Simulation summary

We ran HSE06@PBE on InGaP₂(112̄0) (P3m1) (6.1 Å film) and found that its calculated band gap is 1.76 eV. Experiment gives bulk InGaP2 (alloy, F-43m) a band gap of 1.9 eV (295 K).